GeSeTe (space group C2, #5), neutral Se vacancy (VSe), periodic cell with 36 atoms by optPBE-vdW -> calculated widest gap near the Fermi level 0.505 eV, calculated gap between filled and empty levels 0.505 eV
Cs2N3Br (space group P4/mbm), neutral N vacancy (2-fold site), 24-atom cell by PBE0 -> calculated widest gap near the Fermi level 3.679 eV, calculated gap between filled and empty levels 2.287 eV, net spin moment of the cell 1 μB, largest spin moment on one atom 0.188 μB
AsSeS (space group P1, #1), neutral As vacancy (VAs) (site 2 of 2), periodic cell with 36 atoms by rVV10 -> calculated widest gap near the Fermi level 0.796 eV, calculated gap between filled and empty levels 0.000 eV
vanadium pentoxide (space group Fdd2, #43) by hybrid DFT (HSE06) (remark: doubtful: it relaxed to a cell whose proportions differ from the given one's by over 8%) -> calculated widest gap near the Fermi level 4.465 eV, calculated gap between filled and empty levels 4.465 eV; vs measured: V2O5 (Pmmn): optical gap = 2.31 eV (powder, diffuse reflectance)